{"formula": "TaW₂Mo₂Si₁₀", "sg": "#139", "xc": "vdW-DF3-opt1", "remark": "doubtful: it includes the strain energy of another functional's geometry", "energy of formation [eV per atom]": -0.41}
{"formula": "Fe₃PtPd₂", "sg": "#47", "xc": "PET-OMat-S (machine-learned potential)", "lowest optical phonon at the zone centre (negative if imaginary) [cm⁻¹]": 84.61}
{"formula": "Rh₄Zn₂SnSi", "sg": "#123", "case": "neutral C in an interstitial position (Cᵢ), 32-atom cell, from the pure elements", "xc": "MACE-MPA-0 (machine-learned potential)", "defect formation energy [eV]": 2.65}
{"formula": "CdHg2Zn2Te5", "sg": "Cm", "case": "neutral Te vacancy (site 4 of 5), 30-atom cell, from the pure elements", "xc": "r2SCAN meta-GGA", "remark": "doubtful: it includes the strain energy of another functional's geometry", "defect formation energy [eV]": 1.58}
{"formula": "stannite Cu₂CdGeSe₄", "sg": "#121", "case": "substitutional Sb on the Se site (Sb_{Se}), 1 in 16", "xc": "MACE-MPA-0+D3(BJ) (machine-learned potential)", "substitution energy [eV]": 1.26}
{"formula": "Al4Si2SeS", "sg": "I-4", "xc": "HSE06 hybrid DFT", "volume [Å³ per atom]": 22.5}
{"formula": "TiO₂-II", "sg": "#60", "case": "substitutional Mn on the Ti site (Mn_{Ti}), 1 in 8", "xc": "r2SCAN meta-GGA", "calculated widest gap near the Fermi level [eV]": 1.956, "calculated gap between filled and empty levels [eV]": 1.956, "measured": "TiO2 (Pbcn): band gap 3.18 eV (powder, nanostructure, valence-loss EELS and UV-VIS diffuse reflectance)"}
{"formula": "Ge₂SbTe₃", "sg": "#11", "xc": "HSE06 hybrid DFT", "remark": "doubtful: it includes the strain energy of another functional's geometry", "energy of formation [eV per atom]": 0.01}
{"formula": "Mg₂Ag₃In", "sg": "#164", "case": "(101̄0)-oriented surface, 16.2 Å film", "xc": "rVV10", "work function [eV]": 3.94}
{"formula": "YScO2", "sg": "R-3m", "case": "neutral O interstitial, 28-atom cell, from the pure elements", "xc": "r2SCAN+rVV10", "defect formation energy [eV]": -6.43}
{"formula": "cubic KCuF₃", "case": "neutral missing Cu atom (v_{Cu}), 40-atom cell, from the pure elements", "xc": "DFT (PBEsol)", "defect formation energy [eV]": 1.60}
{"formula": "ScAg₂Zn", "sg": "#99", "xc": "DFT (PBEsol)", "bulk modulus [GPa]": 99}